[HSE06@PBE] BaCaF4 (11-20) (R-3m), d_slab = 6.3 Å: calculated minimum direct energy gap = 7.228 eV
[RPBE+D3] CaSrF4 (11-20) (R-3m), d_slab = 4.0 Å: calculated minimum direct energy gap = 5.731 eV
[LAK] wurtzite aluminium arsenide (10-10) (P6_3mc), d_slab = 13.8 Å: calculated minimum direct energy gap = 2.321 eV [measured: bulk AlAs (zincblende, F-43m): smallest direct gap = 2.95 eV (300 K)]
[PBE0@PBE] molybdomenite (lead(II) selenite), atomically thin sheet, thickness 1 layer: calculated minimum direct energy gap = 5.759 eV [measured: bulk PbSeO3 (P21/m): band gap = 3.17 eV]
[GGA-PBEsol] wurtzite ZnS (P63mc), (11-20) surface, 3.8 Å film: calculated minimum direct energy gap = 3.689 eV [measured: bulk ZnS (2H, P63mc): band gap = 3.91 eV (2 K, gap at Gamma)]
[HSE] monoclinic indium orthotantalate: calculated minimum direct energy gap = 5.486 eV
[HSE06@PBE] GeAsSe (Pnna), sheet, 2 layers: calculated minimum direct energy gap = 2.546 eV
[r²SCAN] ZrO2 (zirconium(IV) oxide) (Pnma), (010)-oriented surface, d_slab = 6.0 Å: calculated minimum direct energy gap = 5.509 eV [measured: bulk ZrO2 (monoclinic, P21/c): smallest direct gap = 5.3 eV (electron energy loss spectroscopy)]
[GLLB-SC] RbInTe2 (I4/mcm): calculated minimum direct energy gap = 2.405 eV
[HSE06@PBE] AlGaAs2 (Cm): calculated minimum direct energy gap = 1.733 eV
[GGA-PBEsol] Pb2Bi2Te5 (010) (Cm), d_slab = 12.7 Å: calculated minimum direct energy gap = 0.897 eV
[r2SCAN+SOC] Ge2SbInS5 (P3m1), sheet, 2 layers: calculated minimum direct energy gap = 0.335 eV
[PBE+D3(BJ)] BiSbSeTe2 (P2/m), atomically thin sheet, 2 ML: calculated minimum direct energy gap = 0.478 eV
[r2SCAN+rVV10] SnGeSSe (11-20) (R3m), d_slab = 6.0 Å: calculated minimum direct energy gap = 1.413 eV
[HSE06@PBE] anti-CdCl2-type dicesium oxide (11-20) (R-3m), d_slab = 14.4 Å: calculated minimum direct energy gap = 2.155 eV [measured: bulk Cs2O (R-3m): smallest direct gap = 2.2 eV (powder, 4.2 K, optical absorption)]
[HSE] Mg4ZnO5, film, in (100) orientation,, film thickness ~9 Å, {211}-oriented with respect to the parent cubic axes, Sn in place of the outermost Mg: calculated minimum direct energy gap = 2.168 eV
[PBE+U] MgZnO2 (P4/mmm): calculated minimum direct energy gap = 3.271 eV [measured: MgZnO2 (alloy, P63mc): band gap = 4.5 eV (film)]
[PBE+D3(BJ)] AlOCl (Pmmn): calculated minimum direct energy gap = 5.993 eV
[PBE+D3(BJ)] HfZrSn2S8 (Pm): calculated minimum direct energy gap = 1.153 eV
[r2SCAN+D3(BJ)-ATM] LaTaO4 (lanthanum orthotantalate) (P2/c), (010)-oriented surface, d_slab = 17.0 Å: calculated minimum direct energy gap = 4.464 eV
[HSE06@PBE] HfO2 (hafnium(IV) oxide) (Pbca), (001)-oriented surface, d_slab = 15.3 Å: calculated minimum direct energy gap = 5.464 eV [measured: bulk HfO2 (phase not stated): smallest direct gap = 5.9 eV]
[LDA] GaAl3As4 (Cm), (010) surface, 4.0 Å film: calculated minimum direct energy gap = 1.948 eV [measured: bulk Ga0.25Al0.75As (alloy, F-43m): smallest direct gap = 2.42 eV (300 K, Schottky barrier photoresponse)]
[HSE06@PBE] rosiaite-type lead metaantimonate (11-20), d_slab = 8.1 Å: calculated minimum direct energy gap = 3.499 eV
[PBE0@PBE] CaCN2 (calcium carbodiimide) (R-3m), (11-20)-oriented surface, d_slab = 5.6 Å: calculated minimum direct energy gap = 4.477 eV